First-principles data

Calculations on BaZnBO3F [No. 174] (+2% biaxial strain in the (11-20) plane) with r2SCAN yield a static dielectric constant of 11.2.

With BEEF-vdW, we obtain for InAlZn2 [No. 123] a ΔH_f of 0.11 eV/atom.

Calculations on Ca2Rh3Li [No. 166] with r2SCAN yield a net magnetization of 0.16 μB per atom.

Calculations on hafnium(IV) nitride [No. 12] (-2.25% biaxial strain in the (001) plane) with r2SCAN (remark: without LO-TO splitting) yield a highest optical phonon frequency at Γ of 781 cm-1.

Calculations on CdZn3S3Te [No. 8] (+1.5% uniaxial strain along [100]) with revPBE0 yield a lowest optical phonon frequency at Γ (imaginary shown as negative) of 38.68 cm-1.

With HSEsol, we obtain for LaNi2P2 [No. 139] a calculated E_g of 0.00 eV. Experiment gives it a band gap of 0 eV (metallic, no gap).

Calculations on Cd8S3SeTe4 [P3m1] with PBEsol yield an elastic modulus C44 of 11.84 GPa, a polycrystalline Poisson's ratio ν (Hill average) of 0.365, a longitudinal sound velocity v_l (polycrystalline) of 3.452 km/s, a v_t (polycrystal) of 1.589 km/s and a Debye temperature from elastic constants of 172.2 K.

With PBEsol, we obtain for YTeH [P-6m2] a lowest optical phonon frequency at Γ (imaginary shown as negative) of 169.5 cm-1, a mean electronic dielectric constant ε_∞ of 11.41 and a n_avg (long-wavelength limit, mean over directions) of 3.378.